Computed values

* RuCoPtNi (space group Pmmm): SevenNet-0 (machine-learned potential) cell volume per atom 12.8 Å^3/atom
* vacancy-ordered double perovskite Cs₂TeCl₆: MACE-MPA-0 (machine-learned potential) cell volume per atom 36.0 Å^3/atom [observed: volume 31.69 Å³/atom (diffraction)]
* LaCuHf₂O₆ (space group P4/mmm), on the lattice of LaCuTi2O6: revPBE (remark: doubtful) directionally averaged hole effective mass (harmonic mean) 2.798 mₑ
* CuAl (space group R3̄m): CHGNet 0.3.0 (machine-learned potential) cell volume per atom 14.0 Å^3/atom [observed: CuAl (C2/m): volume 14.03 Å³/atom (diffraction)]
* AuSb2GaTe5 (space group P-3m1), +4.5% shear strain between [0001] and [1-100]: LDA DOS near EF (about ±0.4 eV) 0.474 states/eV per atom
* Ir₅Ni (space group P6̄m2): LDA DOS near EF (about ±0.2 eV) 1.236 states/eV per atom
* A7 Sb: MACE-MPA-0 (machine-learned potential) (remark: doubtful: it relaxed to a cell whose proportions differ from the given one's by over 8%) cell volume per atom 32.4 Å^3/atom [observed: volume 30.20 Å³/atom (diffraction)]
* Cu₂InAlS₄ (space group I4̄): SevenNet-l3i5+D3(BJ) (machine-learned potential) formation enthalpy -0.71 eV per atom
* BaTi₂ZrO₆ (space group R32), at 6 GPa: BLYP DOS near EF (about ±0.2 eV) 0.491 states/eV per atom, spin polarization near the Fermi level 46.65 %, highest spin moment of any atom 0.609 μ_B
* Ti₄In₂CO (space group P3̄m1), -1.5% biaxial strain in the (0001) plane: r2SCAN DOS near EF (about ±0.2 eV) 0.480 states/eV per atom
* MgSnGe₂O₇ (space group C2): r2SCAN mass per unit volume 4.945 g/cm³, average nearest-neighbor distance ⟨dNN⟩ 1.802 Å, a 6.548 Å, cell length b 8.587 Å, length of lattice vector c 4.912 Å, β angle of the conventional unit cell 103.3 degrees
* In₃As₂Sb (space group I4̄m2): PET-MAD-S 1.6 (machine-learned potential) elastic stiffness c44 32.16 GPa, Hill-averaged Poisson ratio 0.301, Vickers hardness (empirical model) 3.531 GPa, longitudinal wave speed cL in a polycrystal 3.831 km/s, aggregate shear-wave velocity VS 2.045 km/s, Debye temperature from elastic wave velocities 217.7 K
* Ga4Sn3Ge (space group I-42m), on the lattice of Ga4Sn3Pb: PBEsol average nearest-neighbor distance ⟨dNN⟩ 2.744 Å, average Ge-site bond length (10 nearest neighbors) 3.193 Å
* In₂Ga₂SSe₃ (space group P3m1), +1% biaxial strain in the (0001) plane: PET-MAD-S 1.6+D3(BJ) (machine-learned potential) cell volume per atom 26.3 Å^3/atom
* SrCu₂N₂ (space group P2/m), -0.75% biaxial strain in the (010) plane: r2SCAN+D3(BJ) DOS near EF (about ±0.2 eV) 0.638 states/eV per atom
* moissanite-6H (SiC), +3% uniaxial strain along [0001], other dimensions held: PET-OMat-S (machine-learned potential) E(ε) − E(0) 14.53 meV per atom, σ_uniaxial (tensile > 0) 14.47 GPa
* BiSb3Se2Te4, sheet, +1.6% uniaxial strain in its plane, at right angles to a shortest lattice vector, other dimensions held: PBE E(ε) − E(0) 1.628 meV per atom, in-plane uniaxial stress (+ tensile, − compressive) 1.012 N/m
* Cs₂HgF₄ (space group I4/mmm), +3% biaxial strain in the (001) plane: PBE+D3(BJ) cell volume per atom 23.4 Å^3/atom
* ilmenite (TiFeO₃), -1.2% biaxial strain in the (0001) plane: PBE magnetic moment 0.80 μB/atom
* half-Heusler TiCoSb, -1.2% uniaxial strain along [110]: LAK cell volume per atom 17.2 Å^3/atom
* WSSe (space group P-6m2), +3% biaxial strain in the (0001) plane: PET-OMat-S+D3(BJ) (machine-learned potential) cell volume per atom 19.6 Å^3/atom
* Na2TiMoO6 (space group R3), +1.5% biaxial strain in the (0001) plane: rev-vdW-DF2 conduction-band effective mass 1.46 mₑ
* LiAlS2 (space group P3m1): PBE (remark: doubtful) directionally averaged hole effective mass (harmonic mean) 0.958 mₑ
* Ta₃W₂C₅ (space group C2/m), -4.5% biaxial strain in the (001) plane: PET-OMat-S (machine-learned potential) E(ε) − E(0) 87.23 meV per atom, mean in-plane stress (negative in compression) -31.49 GPa